Q: What does r²SCAN give for BaCaTa2O6 in P4/mmm?
A: The volume per atom is 13.2 Å3/atom.

Task: estimate the G₀W₀@r2SCAN result for Bi2Si2O7 in P-1, triclinic (start: r²SCAN).
Answer: smallest vertical quasi-particle gap at the G₀W₀ level with an r²SCAN reference 5.73 eV and smallest vertical gap minus band gap by single-shot GW on r2SCAN orbitals 0.08 eV

Q: What does HSE give for Rb2MnSe2 in Ibam?
A: The computed band gap Eg is 2.99 eV.

Task: estimate the r²SCAN result for MgMn2Cr2Se6 in R-3, rhombohedral.
Answer: ρ 5.27 g/cm3, energy above the convex hull of competing phases 78 meV per atom and energy of cohesion 3.69 eV per atom

Task: estimate the r2SCAN+rVV10 result for K4SeS2 in R-3m, rhombohedral.
Answer: frequency of the lowest Γ-point optical mode 59 cm-1 and top of the phonon spectrum at Γ with the LO–TO correction applied 251 cm-1

Q: What does r²SCAN give for ordered CoTe0.5Se1.5 in Pc, monoclinic?
A: The incompressibility is 92 GPa.

Q: What does r²SCAN give for Rb2AgSb in Cmcm?
A: The magnetic moment per atom is 0.00 μ_B/atom.

As measured, LaIr3B2 (P6/mmm) has a band gap of 0 eV (a metal, no gap).
Task: estimate the GGA-PBE result for LaIr3B2 in P6/mmm (compare: mixture).
Answer: DFT-PBE energy gap Eg 0.00 eV

Q: What does r2SCAN+rVV10 give for Rb2NaYF6 in I4/m?
A: The magnetic moment per atom is 0.00 μ_B/atom.

Task: estimate the r2SCAN+U result for Mg2FeMoO6 in P1.
Answer: volume per atom 10.6 Å3/atom

Task: estimate the r²SCAN result for MnWN2 in Pbcm, orthorhombic.
Answer: ρ 10.91 g/cm3 and energy of cohesion 5.82 eV per atom

Q: What does r²SCAN give for KNaTiF6 in P4/nmm, tetragonal?
A: The volume per atom is 15.8 Å3/atom.

Q: What does GGA-PBE give for Pd7Ga3 in C2/m?
A: The modulus of rigidity (G) is 50.7 GPa and the modulus of elasticity in tension is 137 GPa.

Q: What does r2SCAN+rVV10 give for CrO2H in Pa-3?
A: The magnetic moment per atom is 0.75 μ_B/atom.

Experiment gives BaSnS2 (P21/c) a band gap of 2.4 eV (monoclinic).
Task: estimate the r2SCAN+rVV10 result for BaSnS2 in P21/c, monoclinic.
Answer: computed band gap Eg 1.75 eV

Task: estimate the r2SCAN+U result for CsFeF5 in P4/m.
Answer: ρ 3.75 g/cm3 and energy above the convex hull of competing phases 4 meV per atom